DFT results

Formula & Space group & System & Method & Remark & Result & measured \\
\hline
TaNbS4 & P63/mmc & As substituting for S (next to 3 Ta), 12.5% As & PBE+D3(BJ) & - & density of states within about 0.4 eV of the Fermi level 0.547 states/eV per atom & - \\
zincblende gallium antimonide & F-43m & Pb substitutional on Ga, 1-in-16 replacement & GGA-PBE & - & lattice constant a 6.264 Å; mean distance from the doped site to its 4 nearest neighbours 2.946 Å; change in volume per atom 2.593 % & - \\
CdHf & - & (110) thin film, ~9 Å thick ({100} of the parent cubic lattice), outermost Cd replaced by Tl & GGA-PBE & - & density of states within about 0.2 eV of the Fermi level 0.917 states/eV per atom & - \\
4H-silicon carbide & - & In substitutional on Si (site 2 of 2), 1-in-16 replacement & r²SCAN & - & substitution energy 4.50 eV & - \\
ordered Sn0.5Si0.5O2 & Pc & - & r²SCAN & - & calculated smallest direct gap 3.896 eV & - \\
Li2SO & P6_3mc & - & MACE-MPA-0 (machine-learned potential) & - & highest zone-centre vibration of the computed cell 717.9 cm⁻¹ & - \\
Zr3C2 & R-3c & (0001) surface, 5.4 Å thick & GGA-PBE & doubtful: it includes the strain energy of another functional's geometry & surface energy 2.58 J/m² & - \\
Y2Sc2InN5 & C2/m & (100) surface, 19.1 Å film & r²SCAN & doubtful: it includes the strain energy of another functional's geometry & surface energy 3.28 J/m² & - \\
corundum-type gallium(III) oxide & - & (0001) surface, 6.7 Å thick & revPBE & doubtful: it includes the strain energy of another functional's geometry & surface energy 1.11 J/m² & - \\
Sn3SSeTe & P3m1 & (11-20) surface, 4.2 Å thick & HSE & - & calculated band gap 1.66 eV & - \\
wurtzite aluminum arsenide & - & Si substitutional on As, 1-in-24 replacement & r2SCAN+D4 & doubtful: it includes the strain energy of another functional's geometry & substitution energy 2.57 eV & - \\
beta-silicon nitride & - & O substitutional on N (site 2 of 2), 12.5% O doping & GFN1-xTB (tight binding) & - & calculated widest gap near the Fermi level 3.187 eV; calculated gap between filled and empty levels 0.000 eV & undoped Si3N4 (amorphous): band gap = 5.0 eV (stoichiometric) \\
ε-triiron nitride & - & C substitutional on N, 1-in-6 replacement & GGA-PBE & - & lattice constant a 4.657 Å; lattice constant c 4.314 Å; mean distance from the doped site to its 6 nearest neighbours 1.915 Å; change in volume per atom 0.118 % & - \\
SnPbTe3 & R3m & (11-20) surface, 8.7 Å thick & GGA-PBE & - & electron affinity 4.18 eV & - \\
thorium oxyselenide & P4/nmm & (100) surface, 4.0 Å thick & HSE & - & electron affinity 2.84 eV & - \\
PtPdSe2S2 & P-1 & - & GGA-PBE & doubtful: it includes the strain energy of another functional's geometry & formation energy -0.25 eV per atom & - \\
cubic STO & Pm-3m & neutral missing Sr atom, 40-atom supercell & RPBE & doubtful & net spin moment of the cell 0.000 μB & - \\
FeB-type titanium monosilicide & - & (010) surface, 7.3 Å thick & PET-OMat-S (machine-learned potential) & - & surface energy 1.87 J/m² & - \\
ordered In0.2Ga0.4Al0.4Sb & R3m & (11-20) surface, 6.6 Å thick & GGA-PBE & doubtful & work function 4.68 eV & - \\
nickel monoaluminide & R-3m & (10-10) surface, 3.9 Å thick & GGA-PBE & - & density of states within about 0.2 eV of the Fermi level 0.696 states/eV per atom & - \\
Al3PAsSb & P3m1 & - & PBE0 & - & calculated widest gap near the Fermi level 1.830 eV; calculated gap between filled and empty levels 1.830 eV & - \\
TlBiTe2 & R-3m & Zn substituting for Tl, 1 in 7 & HSE & - & calculated widest gap near the Fermi level 0.281 eV; calculated gap between filled and empty levels 0.000 eV; largest spin moment on one atom 0.186 μB & - \\
CaSrSi & Pnma & neutral Ca antisite on the Sr site, relative to the pure elements, supercell of 24 atoms & revTPSS & doubtful: it includes the strain energy of another functional's geometry & formation energy 0.05 eV & - \\
α-quartz SiO2 & P3221 & - & non-SCC DFTB (tight binding) & - & volume 12.3 Å³ per atom & volume = 12.62 Å³/atom (diffraction) \\